r²SCAN gives Sc2SeTe (R-3m) a lowest optical phonon frequency at Γ (imaginary shown as negative) of 118.5 cm⁻¹.
r²SCAN gives antiperovskite Mn4N (Pm-3m) (at 12 GPa) a lowest optical phonon frequency at Γ (imaginary shown as negative) of 144.6 cm⁻¹.
SevenNet-0 (machine-learned potential) predicts that V3Mo3Ge2Si (P-62m) has a lowest optical phonon frequency at Γ (imaginary shown as negative) of 57.59 cm⁻¹.
rev-vdW-DF2 gives delafossite CuLaO2 (-2.4% biaxial strain in the (0001) plane) (remark: doubtful: the differences between the cells may be largely numerical noise or rounding) a lowest optical phonon frequency at Γ (imaginary shown as negative) of 107.6 cm⁻¹.
HSE gives Ag2KFrTe2 (P-3m1) a lowest optical phonon frequency at Γ (imaginary shown as negative) of 33.86 cm⁻¹.
HSE gives HfTiMnNi (P4mm) (on the lattice of HfTiMnRh) a lowest optical phonon frequency at Γ (imaginary shown as negative) of 114.4 cm⁻¹.
r²SCAN predicts that YAgSSe (Cmm2) (+1.5% uniaxial strain along [010]) has a lowest optical phonon frequency at Γ (imaginary shown as negative) of 32.63 cm⁻¹.
GGA-PBEsol gives Zn2MgS3 (P3m1) (at 2 GPa) a lowest optical phonon frequency at Γ (imaginary shown as negative) of 56.97 cm⁻¹, an orientation-averaged phonon thermal conductivity at 300 K of 17.22 W/m-K, a lattice thermal conductivity perpendicular to the c axis at 300 K of 19.15 W/m-K, a κ_L,c(300 K) of 13.36 W/m-K and a κ_l,avg (300 K, no isotope scattering) of 18.10 W/m-K.
PET-OMAD-S (machine-learned potential) predicts that SnZrBr6 (R-3) has a lowest optical phonon frequency at Γ (imaginary shown as negative) of 39.32 cm⁻¹.
r²SCAN gives Cs5AuO2Se (P4/mmm) a lowest optical phonon frequency at Γ (imaginary shown as negative) of 26.77 cm⁻¹.
GGA-PBEsol gives Rb3TeF (Pm-3m) (+2% biaxial strain in the (001) plane) a lowest optical phonon frequency at Γ (imaginary shown as negative) of 42.78 cm⁻¹.
MACE-MPA-0 (machine-learned potential) gives LiAuH2 (R-3m) (-3% uniaxial strain along [11-20]) a lowest optical phonon frequency at Γ (imaginary shown as negative) of 215.2 cm⁻¹.
HSE gives VMg3O4 (P2/c) (-2.4% biaxial strain in the (100) plane) a lowest optical phonon frequency at Γ (imaginary shown as negative) of 224.5 cm⁻¹.
r²SCAN gives CrTi2 (Cmcm) (-1.2% uniaxial strain along [010]) a lowest optical phonon frequency at Γ (imaginary shown as negative) of 113.0 cm⁻¹.
MACE-MPA-0 (machine-learned potential) predicts that Ni2VZrGe4 (P4mm) has a lowest optical phonon frequency at Γ (imaginary shown as negative) of 87.05 cm⁻¹.
r²SCAN predicts that Lu2SrS2H4 (I4/mmm) (+0.5% uniaxial strain along [100]) has a lowest optical phonon frequency at Γ (imaginary shown as negative) of 70.52 cm⁻¹.
SevenNet-l3i5 (machine-learned potential) predicts that AgIr2Mg3 (P4/mmm) has a lowest optical phonon frequency at Γ (imaginary shown as negative) of 74.34 cm⁻¹.
GGA-PBEsol predicts that wakefieldite (VYO4) has a lowest optical phonon frequency at Γ (imaginary shown as negative) of 87.88 cm⁻¹, an orientation-averaged phonon thermal conductivity at 300 K of 8.584 W/m-K, a lattice thermal conductivity perpendicular to the c axis at 300 K of 7.561 W/m-K, a κ_L,c(300 K) of 10.63 W/m-K and a κ_l,avg (300 K, no isotope scattering) of 8.592 W/m-K. Experimentally, it has a thermal conductivity of 7 W/(m K) (single crystal, along a, undoped, approximate literature average), a thermal conductivity of 8.9 W/(m K) (in the basal plane, 295 K, quasi-one-dimensional flash method) and a thermal conductivity of 9.5 W/(m K) (single crystal, along c, undoped, approximate literature average).
HSE predicts that Cd3MgS3Te (Pmn21) (on the lattice of MgHg3S3Te) has a lowest optical phonon frequency at Γ (imaginary shown as negative) of 39.02 cm⁻¹.
vdW-DF2 gives Kr (Pm-3n) a lowest optical phonon frequency at Γ (imaginary shown as negative) of 18.58 cm⁻¹.
GGA-PBEsol predicts that Pb2RbCsI6 (Pmn21) has a lowest optical phonon frequency at Γ (imaginary shown as negative) of 16.81 cm⁻¹, a one-third of the trace of the high-frequency dielectric tensor of 5.062 and a directionally averaged long-wavelength refractive index of 2.250.
PET-MAD-S 1.6 (machine-learned potential) gives InCuAg (I4mm) (-1.5% biaxial strain in the (100) plane) a lowest optical phonon frequency at Γ (imaginary shown as negative) of 109.4 cm⁻¹.
r²SCAN predicts that AlGa2In3Sb6 (Pmm2) has a lowest optical phonon frequency at Γ (imaginary shown as negative) of 34.05 cm⁻¹, an orientation-averaged phonon thermal conductivity at 300 K of 11.45 W/m-K and a κ_l,avg (300 K, no isotope scattering) of 11.54 W/m-K.
GGA-PBEsol predicts that Al7CdCa2 (P4mm) has a lowest optical phonon frequency at Γ (imaginary shown as negative) of 56.25 cm⁻¹, a phonon-limited in-plane resistivity ρ_ab at 300 K of 15.89 micro-ohm cm, a c-axis electron-phonon resistivity at 300 K of 96.08 micro-ohm cm, an electron-phonon coupling constant λ of 0.346 and an electronic mean free path ℓ at 300 K of 10.32 nm.
r2SCAN+D3(BJ) predicts that rhombohedral Bi2Te3 (R-3m) (+3% uniaxial strain along [11-20], other dimensions held) has a lowest optical phonon frequency at Γ (imaginary shown as negative) of 35.92 cm⁻¹.
r²SCAN gives ZnRu2Zr (P4/mmm) a lowest optical phonon frequency at Γ (imaginary shown as negative) of 92.82 cm⁻¹.
GGA-PBEsol gives LuAs2O4Cl (P4/mmm) a lowest optical phonon frequency at Γ (imaginary shown as negative) of -164.0 cm⁻¹.
GGA-PBEsol gives Al3Ni2 (Cmmm) a lowest optical phonon frequency at Γ (imaginary shown as negative) of 134.4 cm⁻¹.
r²SCAN gives InAl2PAs2 (I-4m2) a lowest optical phonon frequency at Γ (imaginary shown as negative) of 69.99 cm⁻¹, an orientation-averaged phonon thermal conductivity at 300 K of 22.36 W/m-K, a lattice thermal conductivity perpendicular to the c axis at 300 K of 26.11 W/m-K and a κ_l,avg (300 K, no isotope scattering) of 22.41 W/m-K.
r²SCAN predicts that TiBaF6 (R-3m) (+2.4% uniaxial strain along [11-20]) has a lowest optical phonon frequency at Γ (imaginary shown as negative) of -26.88 cm⁻¹, a one-third of the trace of the high-frequency dielectric tensor of 2.509 and a directionally averaged long-wavelength refractive index of 1.584.
PET-OMAD-S (machine-learned potential) predicts that Ga4CdSb4Te (R3m) has a lowest optical phonon frequency at Γ (imaginary shown as negative) of 27.21 cm⁻¹, an orientation-averaged phonon thermal conductivity at 300 K of 7.565 W/m-K, a lattice thermal conductivity perpendicular to the c axis at 300 K of 8.764 W/m-K, a κ_L,c(300 K) of 5.166 W/m-K and a κ_l,avg (300 K, no isotope scattering) of 7.696 W/m-K.
GGA-PBEsol predicts that MoNb4Ta (Cmmm) (-2% uniaxial strain along [100]) has a lowest optical phonon frequency at Γ (imaginary shown as negative) of 114.9 cm⁻¹.